r2SCAN+rVV10 run on Ca2Ni2GaC (space group Immm), (100) surface, 4.0 Å film finished: calculated band gap E_g = 0.0 eV
HSE03+SOC run on BiNi (space group Cmcm, #63), (100) face, 3.7 Å film finished: calculated band gap E_g = 0.0 eV [measured: bulk BiNi (B8_1, P63/mmc): band gap = 0 eV (a metal, no gap)]
PBEsol+DMFT run on NbO₂ (space group P1̄, #2), (010) face, 8.6 Å film finished: calculated band gap E_g = 0.0 eV [measured: bulk NbO2 (I41/a): band gap = 0.88 eV]
GGA-PBEsol run on CsAuH3 (space group I4/mmm), (100) surface, 6.2 Å film finished: calculated band gap E_g = 3.0 eV
HISS run on GaLa₃O (space group C2/m, #12) finished: calculated band gap E_g = 0.0 eV
HSE06 run on NpY₃H₈ (space group Pm3̄m, #221) (remark: not the ground state) finished: calculated band gap E_g = 0.0 eV
HSE06 run on Co₂ZrP₂ (space group P3̄m1, #164), (112̄0) face, 5.4 Å film finished: calculated band gap E_g = 0.0 eV
HSE06 run on ordered Mg₀.₅Cd₀.₅Te (space group Pmc2₁, #26), (110) face, 4.0 Å film finished: calculated band gap E_g = 3.1 eV
LDA run on La2PbI2 (space group P-3m1) finished: calculated band gap E_g = 0.2 eV
HSE06 run on CuLuSi (space group P6₃/mmc, #194), (112̄0) face, 4.1 Å film finished: calculated band gap E_g = 0.6 eV
r2SCAN+rVV10 run on CuCo₅Ti₄ (space group P4/mmm, #123) finished: calculated band gap E_g = 0.0 eV
HSE06 run on SnN₂ (space group Pa3̄, #205), (001) face, 10.2 Å film finished: calculated band gap E_g = 1.2 eV
LDA run on AgAuHgO4 (space group P-1) finished: calculated band gap E_g = 0.6 eV
HSE06 run on ordered Mg₀.₄Zn₀.₆Se₀.₈Te₀.₂ (space group R3m, #160), (112̄0) face, 6.2 Å film finished: calculated band gap E_g = 3.0 eV
r2SCAN+D3(BJ)-ATM run on ilmenite-type ZnSiO3 (space group R-3) finished: calculated band gap E_g = 4.7 eV
GGA-PBEsol run on Co₃MoTi₄ (space group P4/mmm, #123), (110) face, 4.3 Å film finished: calculated band gap E_g = 0.0 eV
BEEF-vdW run on Ir2O2F3 (space group C2/c) finished: calculated band gap E_g = 0.0 eV
HSE06 run on Bi₂Ti₆N (space group P3̄m1, #164), (0001) face, 19.2 Å film finished: calculated band gap E_g = 0.0 eV
AM05 run on Ag3PO3 (space group R3c) finished: calculated band gap E_g = 1.0 eV
HSE06 run on Ag₃Y₂Ba, (110) slab, about 8 Å thick (on the ordered crystal's own axes), with Sr for the outermost Ba finished: calculated band gap E_g = 0.0 eV
vdW-DF3-opt2 run on Sn₂SrCs₂S₄ (space group C2/m, #12) finished: calculated band gap E_g = 0.9 eV
r²SCAN run on Ga₄CdSb₄Te (space group Cm, #8) finished: calculated band gap E_g = 0.3 eV [measured: Ga4CdSb4Te (alloy, F-43m): band gap = 0.8 eV (300 K, handbook value)]
GGA-PBEsol run on Ga₃Ni₂Ca₂ (space group C2/m, #12) finished: calculated band gap E_g = 0.0 eV
LDA run on Pb₂Lu (space group I4/mmm, #139), (101) face, 14.5 Å film finished: calculated band gap E_g = 0.0 eV